First-principles data

## PbSrF4 (space group R-3m)
DFT (PBEsol) results
lattice constant a: 4.126 Å
lattice constant c: 20.17 Å
density: 6.211 g/cm³
mean distance to the nearest neighbour: 2.506 Å
shortest distance between two atoms: 2.490 Å

## Hg2AsI (space group R3m)
DFT (PBE) results
lattice constant a: 4.602 Å
lattice constant c: 23.91 Å

## TaCrMoC3 (space group P3m1), N substituting for C (next to 3 Cr and 3 Mo), under +1% of biaxial strain in the (0001) plane, 1 in 12
DFT (PBE) results
lattice constant a: 3.124 Å
lattice constant c: 7.323 Å
mean distance from the doped site to its 6 nearest neighbours: 2.226 Å
change in volume per atom: 0.590 %

## ZnScSi (space group P-6m2), Ti_Sc, 25% Ti-doped
DFT (PBE) results
lattice constant a: 4.149 Å
lattice constant c: 3.223 Å
mean distance from the doped site to its 12 nearest neighbours: 2.871 Å
change in volume per atom: -3.093 %

## SnGeO2 (space group P4/nmm), F_O (next to 4 Sn), on 1 of 16 sublattice sites
rev-vdW-DF2 results
lattice constant a: 3.724 Å
lattice constant c: 9.108 Å
mean distance from the doped site to its 4 nearest neighbours: 2.343 Å
change in volume per atom: -1.600 %

## AlGaIn2O6 (space group P-6m2)
DFT-LDA results
lattice constant a: 3.259 Å
lattice constant c: 11.85 Å

## BiTe (space group P-3m1), Cl substituting for Te (site 3 of 3), 1 in 18
rVV10 results
lattice constant a: 4.542 Å
lattice constant c: 24.20 Å
mean distance from the doped site to its 3 nearest neighbours: 3.087 Å
change in volume per atom: -0.187 %

## rock-salt CdS
DFT (PBE) results
lattice constant a: 5.503 Å
density: 5.759 g/cm³
mean distance to the nearest neighbour: 2.751 Å
mean distance from Cd to its 6 nearest neighbours: 2.751 Å
measured: a = 5.464 Å (powder); CdS (hexagonal, P63mc): density = 4.826 g/cm³ (single crystal, 298 K)

## Al2Ga2InAs5 (space group R3m), S_As (next to 4 Al), on 1 of 20 sublattice sites
DFT (PBEsol) results
lattice constant a: 4.080 Å
lattice constant c: 49.42 Å
mean distance from the doped site to its 4 nearest neighbours: 2.475 Å
change in volume per atom: -0.163 %

## NiPtCo (space group P3m1), Ir_Pt, on 1 of 9 sublattice sites
DFT (PBE) results
lattice constant a: 2.651 Å
lattice constant c: 6.313 Å
mean distance from the doped site to its 12 nearest neighbours: 2.648 Å
change in volume per atom: -0.347 %

## Cu2AuI3 (space group P3m1)
DFT (PBEsol) results
lattice constant a: 4.265 Å
lattice constant c: 21.42 Å

## BiSbTe3, Cl_Te (next to 2 Bi and 1 Sb) in a sheet, on 1 of 12 sublattice sites
DFT (PBEsol) results
lattice constant a: 4.260 Å
lattice constant b: 7.583 Å
height between the outermost atoms: 7.353 Å
mean distance from the doped site to its 3 nearest neighbours: 2.938 Å
change in area per atom: 1.334 %

## Mo2SSe3 (space group P3m1), Cl_S, on 1 of 4 sublattice sites
PBE+D3(BJ) results
lattice constant a: 3.247 Å
lattice constant c: 12.56 Å
mean distance from the doped site to its 3 nearest neighbours: 2.507 Å
change in volume per atom: 0.204 %

## ZnMg (space group P6_3/mmc)
DFT (PBEsol) results
lattice constant a: 5.224 Å
lattice constant c: 8.864 Å

## CuBaP (space group P6_3/mmc), Zn_Cu, 25% Zn-doped
DFT (PBE) results
lattice constant a: 4.205 Å
lattice constant c: 9.494 Å
mean distance from the doped site to its 3 nearest neighbours: 2.428 Å
change in volume per atom: 1.565 %

## Ru2ZnSi (space group P4/mmm), Fe substituting for Ru, 25% Fe
DFT (PBEsol) results
lattice constant a: 2.887 Å
lattice constant c: 5.960 Å
change in volume per atom: -2.388 %

## WNbSe4 (space group Cm)
r²SCAN+D3(BJ) results
lattice constant a: 12.92 Å
lattice constant b: 3.383 Å
lattice constant c: 5.857 Å
density: 7.777 g/cm³
mean distance to the nearest neighbour: 2.542 Å
β of the conventional cell: 98.72 °

## K2NaGaAs2 (space group C2/c), Ti substituting for Ga, 1 in 4
DFT (r2SCAN) results
lattice constant a: 9.395 Å
lattice constant b: 14.93 Å
lattice constant c: 6.545 Å
mean distance from the doped site to its 4 nearest neighbours: 2.562 Å
change in volume per atom: 0.568 %

## GeSc2Te4 (space group I-4m2), Pb substituting for Sc (site 2 of 2), 25% Pb
DFT (PBE) results
lattice constant a: 6.041 Å
lattice constant c: 11.85 Å
mean distance from the doped site to its 6 nearest neighbours: 3.170 Å
change in volume per atom: 4.966 %

## NbMoCN (space group P3m1)
DFT (PBE) results
lattice constant a: 2.967 Å
lattice constant c: 5.526 Å

## W3MoS8 (space group P-6m2), Ta substituting for W (site 1 of 2), 11.1% Ta
r²SCAN+D3(BJ) results
lattice constant a: 3.184 Å
lattice constant c: 24.61 Å
mean distance from the doped site to its 6 nearest neighbours: 2.436 Å
change in volume per atom: 0.390 %

## 2H-WSSe
PBE+D3(BJ) results
lattice constant a: 3.214 Å
lattice constant c: 12.42 Å
density: 8.814 g/cm³
mean distance to the nearest neighbour: 2.451 Å
mean spacing of the layers: 6.212 Å

## SiC (space group P3m1), P substituting for C (site 2 of 5), 1 in 20
DFT (PBEsol) results
lattice constant a: 3.109 Å
lattice constant c: 12.72 Å
mean distance from the doped site to its 4 nearest neighbours: 2.158 Å
change in volume per atom: 2.873 %

## γ-Nb4N3
DFT (PBEsol) results
lattice constant a: 4.359 Å
lattice constant c: 8.581 Å
density: 8.426 g/cm³
mean distance to the nearest neighbour: 2.155 Å
shortest distance between two atoms: 2.145 Å
measured: a = 4.386, c = 8.683 Å (γ); NbN0.75 (alloy, γ, I4/mmm): density = 8.32 g/cm³ (pycnometric)

## Al4MoTi (space group Amm2), Ga_Al (site 3 of 4), on 1 of 24 sublattice sites
DFT (r2SCAN) results
lattice constant a: 3.961 Å
lattice constant b: 3.848 Å
lattice constant c: 12.03 Å
mean distance from the doped site to its 12 nearest neighbours: 2.809 Å
change in volume per atom: -0.021 %

## GaScN2 (space group R-3m), Mg_Ga, on 1 of 7 sublattice sites
DFT (PBE) results
lattice constant a: 3.147 Å
lattice constant c: 14.99 Å
mean distance from the doped site to its 6 nearest neighbours: 2.225 Å
change in volume per atom: 0.579 %

## AgCsF3 (space group I4/mcm)
DFT (r2SCAN) results
lattice constant a: 6.349 Å
lattice constant c: 8.705 Å
density: 5.636 g/cm³
mean distance to the nearest neighbour: 2.318 Å
shortest distance between two atoms: 2.095 Å
measured: a = 6.489, c = 8.52 Å (powder, X-ray diffraction)

## Nb3TaP4 (space group Pmm2), -1.2% (010) epitaxial strain, {100} in tetragonal indexing
DFT (PBEsol) results
lattice constant a: 3.274 Å
lattice constant b: 3.355 Å
lattice constant c: 11.14 Å

## C15 Fe2Zr (space group Fd-3m)
DFT (PBEsol) results
lattice constant a: 6.935 Å
measured: a = 7.074 Å

## TiZrSi2 (space group Pmc2_1), As_Si (next to 2 Si, 3 Ti and 4 Zr), on 1 of 16 sublattice sites
DFT (PBEsol) results
lattice constant a: 3.709 Å
lattice constant b: 5.143 Å
lattice constant c: 6.734 Å
mean distance from the doped site to its 9 nearest neighbours: 2.665 Å
change in volume per atom: 0.312 %

## SnSi5C6 (space group R3), Bi_Sn, on 1 of 4 sublattice sites
DFT (PBEsol) results
lattice constant a: 5.492 Å
lattice constant c: 15.55 Å
mean distance from the doped site to its 4 nearest neighbours: 2.247 Å
change in volume per atom: 1.077 %

## InSbTe3 (space group R3m)
PBE+D3(BJ) results
lattice constant a: 4.275 Å
lattice constant c: 29.16 Å